Simulation summary

1. NbNBr (Pmn21): r²SCAN+D3(BJ) density 4.852 g/cm3, nearest-neighbor distance averaged over all atoms 2.130 Å, a 3.241 Å, b 7.959 Å, c-axis length 4.958 Å, ⟨dNN⟩ (Br site, 2-fold coordination) 2.657 Å
2. rhombohedral MgZn₅O₆ (R3, rhombohedral): optB88-vdW electron effective mass 0.20 m0
3. tetragonal RuO₂ (P4₂/mnm, tetragonal): DFT-LDA C33 627.2 GPa, C44 116.3 GPa
4. trigonal TiO₂ (P3₂21, trigonal): DFT (PBE) V/N 20 A^3/atom; vs expt.: TiO2 (P42/mnm): volume = 10.40 Å³/atom (diffraction)
5. monoclinic SnWO₅ (Pm, monoclinic), under biaxial strain of +0.8% in the (001) plane: SevenNet-l3i5 (machine-learned potential) E_strained − E_unstrained 1.828 meV atom⁻¹, mean in-plane normal stress in the tension-positive convention 2.543 GPa
6. cubic MoO₂ (Fm-3m, cubic): DFT (PBEsol) largest single-site spin moment (m_max) 1.409 μ_B
7. rhombohedral ZrMoN₂ (R-3m, rhombohedral), [0001], [11-20] shear strain component = +4.5%: PET-OMat-S (machine-learned potential) E_strained − E_unstrained 13.17 meV atom⁻¹, τ_shear 8.420 GPa
8. trigonal ordered NbS₁.₅Se₀.₅ (P3m1, trigonal): PBE+D3(BJ) formation energy -1.1 eV/atom
9. Ag3SbTe4 (Pm-3m): DFT (PBEsol) V/N 25 A^3/atom
10. CrB-type CaSi: WC density of states N(E) averaged over approximately EF ± 0.2 eV 0.465 states/eV per atom, direction-averaged ωp 3.084 eV, ρ0λ averaged over transport directions 23.77 10⁻¹⁶ Ω m²
11. t-Se, under 1 GPa pressure: r²SCAN+D3(BJ) computed E_gap 0.9 eV; vs expt.: Se (P3121) at ambient pressure: band gap = 1.8 eV (0 K)
12. CaZn2N2 (P-3m1): DFT (PBE) V/N 13 A^3/atom
13. rhombohedral InAlZnO₄ (R3m, rhombohedral): RPBE direction-averaged hole mass mh (harmonic mean) 2.392 m0
14. orthorhombic Pt₂AgCu₅ (Cmmm, orthorhombic), under biaxial strain of -1.5% in the (010) plane: DFT (PBE) V/N 14 A^3/atom
15. trigonal ordered CuIn₀.₂₅Ga₀.₇₅O₂ (P-3m1, trigonal), +2% equibiaxial strain in (10-10), other strain components zero: DFT (PBEsol) electron effective mass 0.48 m0
16. CdMgSSe (R3m): MACE-MPA-0+D3(BJ) (machine-learned potential) wavenumber of the lowest-lying optical phonon at the Brillouin zone centre (negative if imaginary) 41.73 cm-1
17. HfSnSe₄, isolated sheet, +2% uniaxial strain along the shortest lattice vector: SevenNet-0 (machine-learned potential) E_strained − E_unstrained 1.990 meV atom⁻¹, in-plane uniaxial stress (+ tensile, − compressive) 0.742 N/m
18. tetragonal PdNiGeSi (P4mm, tetragonal), under biaxial strain of +0.8% in the (100) plane: DFT (PBEsol) c-axis length 4.969 Å, density 8.204 g/cm3, nearest-neighbor distance averaged over all atoms 2.376 Å, shortest Ge–neighbor distance in the first coordination shell 2.369 Å, first-shell Ge bond distance (max.) 2.811 Å, strain component in the direction normal to (100) -1.491 %
19. rhombohedral ZnLa₂TiO₆ (R-3, rhombohedral): r2SCAN meta-GGA V/N 12 A^3/atom; vs expt.: ZnLa2TiO6 (P21/c): volume = 12.33 Å³/atom (diffraction)
20. Al2AsP (R3m), +0.5% biaxial strain in the (11-20) plane: DFT (PBEsol) V/N 22 A^3/atom
21. marcasite-type FeSe₂: r2SCAN meta-GGA V/N 16 A^3/atom; vs expt.: volume = 16.52 Å³/atom (198 K, diffraction)
22. tetragonal NiAg (P4/mmm, tetragonal): RPBE (remark: doubtful) density of states N(E) averaged over approximately EF ± 0.2 eV 1.265 states/eV per atom, spin polarization near the Fermi level -63.15 %
23. berndtite (SnS₂) (P-3m1, trigonal), under biaxial strain of +1.6% in the (0001) plane: PBE+D3(BJ) wavenumber of the lowest-lying optical phonon at the Brillouin zone centre (negative if imaginary) 194.4 cm-1
24. tetragonal Ca₂TiSnO₆ (P4/mmm, tetragonal): DFT-LDA electron effective mass 0.63 m0
25. monoclinic ScTaO₄ (Pc, monoclinic): SevenNet-l3i5 (machine-learned potential) formation energy -3.1 eV/atom
26. SnHfS3 (Pnma), -3% uniaxial strain along [010]: SevenNet-l3i5 (machine-learned potential) V/N 25 A^3/atom; vs expt.: unstrained SnHfS3 (Pnma): volume = 23.42 Å³/atom (diffraction)
27. In6P5As (Cm): DFT (PBEsol) V/N 26 A^3/atom
28. B3 ZnO, under biaxial strain of -1% in the (111) plane: DFT (PBE) V/N 12 A^3/atom; vs expt.: unstrained ZnO (P63mc): volume = 11.80 Å³/atom (diffraction)
29. tetragonal CdSnS₂ (P4mm, tetragonal): DFT-LDA formation energy -0.3 eV/atom
30. monoclinic Ga₂Al₂SiO₈ (C2/m, monoclinic), under biaxial strain of -1.6% in the (001) plane: DFT (PBE) a 11.94 Å, b 2.873 Å, c-axis length 9.310 Å, density 4.469 g/cm3, nearest-neighbor distance averaged over all atoms 1.827 Å, shortest Al–neighbor distance in the first coordination shell 1.864 Å
31. 1T-HfSe2 (P-3m1), -1% biaxial strain in the (0001) plane: CHGNet 0.3.0+D3(BJ) (machine-learned potential) E_strained − E_unstrained 0.969 meV atom⁻¹, mean in-plane normal stress in the tension-positive convention -0.642 GPa
32. MgPbO2, sheet, +4% biaxial strain in its plane: DFT (PBEsol) nearest-neighbor distance averaged over all atoms 2.189 Å, z_max − z_min of the atomic positions 10.32 Å, shortest O–neighbor distance in the first coordination shell 2.064 Å, first-shell O bond distance (max.) 2.354 Å